Computed values

Crystal; Space group; System; Theory; Remark; Theoretical energy band gap [eV]; experimental value
CeTeCl; -; (001)-cut slab, ca. 8 Å thick, outermost tellurium exchanged for sulfur; TASK; -; 0.00; -
CsICl6; R-3m; -; HSE; -; 3.12; -
Mg2CdS2Se; Cmc2_1; (010) surface plane, 3.6 Å thick; HISS; -; 4.40; -
SnGeSeTe; Cc; (010) surface, 12.6 Å film; LDA; -; 0.54; -
BaAgZn2; R-3m; (11-20) surface, 6.7 Å film; r²SCAN+SOC; -; 0.00; -
CaMoO4; I41/amd; (110) surface, 10.4 Å film; r²SCAN+rVV10; -; 4.07; bulk CaMoO4 (tetragonal scheelite, I41/a): band gap 3.79 eV (powder, UV-vis diffuse reflectance)
Co2Pt3Cu; P4/mmm; (101) surface plane, 10.4 Å thick; HSE; -; 0.00; -
CoCu5Al4; C2/m; -; PBEsol+DMFT; -; 0.00; -
Ti3CrMn4; P4/mmm; -; GGA-PBEsol; -; 0.00; -
PtNiAgAl3; P3m1; (11-20) surface plane, 8.6 Å thick; HSE; -; 0.00; -
double perovskite strontium copper tungstate; -; (100) surface plane, 5.4 Å thick; LDA; -; 0.00; -
HfCoAl; P-62m; (10-10) surface plane, 11.8 Å thick; HSE; -; 0.00; -
Ca2Ag8BiSb; P-4m2; -; HSE; -; 0.00; -
MgSn5; P-62m; (10-10) surface plane, 4.9 Å thick; HSE; -; 0.00; -
ZrPd2Ag; P4/mmm; -; HSE; -; 0.00; -
HfNi2Te3; C2/m; (001) surface plane, 14.2 Å thick; HSE; -; 0.00; -
NaHClBr; Cm; -; HSE; -; 5.70; -
Cu2SiSe4; I-42m; (101) surface plane, 14.2 Å thick; r²SCAN+SOC; -; 0.00; -
Tl2MnSiSe4; I-42m; (100) surface plane, 11.9 Å thick; HSE; not the ground state; 1.09; -
Mo2S2SeTe; Pm; 2D form, 2-layer; r²SCAN; -; 0.80; -
Zn2InAl2; I4/mmm; -; r²SCAN+SOC; -; 0.00; -
Y2ZnAl; P4/mmm; (110) surface, 10.0 Å film; HSE12+SOC; -; 0.00; -
Nb3WMo2; Cmmm; (100) surface plane, 6.8 Å thick; HSEsol; -; 0.00; -
CrB-type ScGa; -; (100) surface plane, 11.9 Å thick; r²SCAN; -; 0.00; -